Calculated properties

| formula | symmetry | system | functional | remark | result | experiment |
|---|---|---|---|---|---|---|
| ordered In₀.₅Al₁.₅NP | Pm | - | DFT (PBEsol) | - | calculated band gap 0.00 eV | - |
| platinum lead silicide Pt₂PbSi | Pmc2₁ | - | PET-MAD-S 1.6 (machine-learned potential) | - | lowest optical phonon at the zone centre (negative if imaginary) 42.74 cm⁻¹ | - |
| In₃Te₂S | P3̄m1 | - | MACE-MPA-0 (machine-learned potential) | - | bulk modulus 32 GPa | - |
| Bi₃SbSe₃Te₃ | Cm | under biaxial strain of +3% in the (001) plane, other dimensions fixed | r2SCAN meta-GGA | - | mean distance to the nearest neighbour 2.954 Å; shortest distance from Se to its first shell of neighbours 2.853 Å; longest distance from Se to its first shell of neighbours 3.192 Å | - |
| zirconium titanium niobium nitride ZrTi₂NbN₄ | Cmmm | - | PET-MAD-S 1.6 (machine-learned potential) | - | volume 10.6 Å³ per atom | - |
| WVSe2Te2 | P-6m2 | spins ferromagnetic | rev-vdW-DF2 | - | volume 22.5 Å³ per atom | - |
| gold gallium telluride AuGaTe₂ | P3m1 | +2% (0001) biaxial strain | PET-MAD-S 1.6 (machine-learned potential) | - | energy relative to the unstrained cell 7.797 meV/atom; mean in-plane stress, positive in tension 1.987 GPa | - |
| Co5Ge2Si3 | P4/mmm | +1.5% biaxial strain in the (001) plane | DFT (PBEsol) | - | lattice constant a 2.791 Å; lattice constant c 14.31 Å; density 7.811 g/cm³; mean distance to the nearest neighbour 2.405 Å; shortest distance from Si to its first shell of neighbours 2.355 Å; longest distance from Si to its first shell of neighbours 2.411 Å | - |
| NiCaGeH | P4/nmm | -1% (100) biaxial strain | PET-OMat-S (machine-learned potential) | - | energy relative to the unstrained cell 1.074 meV/atom; mean in-plane stress, positive in tension -1.097 GPa | - |
| Hg₂Mn₆CN | P4/mmm | - | DFT (PBE) | - | formation energy 0.00 eV per atom | - |
| ordered HfGe₀.₅Si₀.₅O₄ | I4̄ | - | SevenNet-l3i5 (machine-learned potential) | - | volume 10.2 Å³ per atom | - |
| magnesium copper oxide Mg₄CuO₅ | I4/mmm | - | DFT (PBE) | - | formation energy -2.30 eV per atom | - |
| lanthanum yttrium aluminum oxide LaYAl₂O₆ | R32 | -1.5% (0001) biaxial strain | GW (G₀W₀@PBE) | - | calculated smallest direct gap 6.798 eV | - |
| WC | F-43m | - | DFT-LDA | - | volume 12.4 Å³ per atom | WC (P-6m2): volume 10.32 Å³/atom (diffraction) |
| ordered Hf₀.₅Zr₀.₂₅Ti₀.₂₅O₂ | C222 | +3% (001) biaxial strain | PET-OMat-S+D3(BJ) (machine-learned potential) | - | energy relative to the unstrained cell 13.62 meV/atom; mean in-plane stress, positive in tension 5.375 GPa | - |
| Ta₃Al intermetallic | Pm3̄n | using the W₃Al cell parameters | DFT (PBEsol) | without LO-TO splitting | highest zone-center phonon frequency 356 cm⁻¹ | - |